SOGGA run on Cd2Zn3Se3Te2 in R3m, at 0.5 GPa finished: atomic volume = 26.3 A^3/atom
MS2 run on Rb3CoH6 in Fm-3m, #225, (111) biaxial strain, ε = +1.2% finished: atomic volume = 15.7 A^3/atom
HSE06 run on BaSrSnO4 in Cmcm finished: atomic volume = 15.6 A^3/atom
MACE-MPA-0 (machine-learned potential) run on V in Im-3m, #229, (111) biaxial strain, ε = +1% finished: atomic volume = 13.2 A^3/atom; vs measured: unstrained V (Im-3m): volume = 13.85 Å³/atom (diffraction)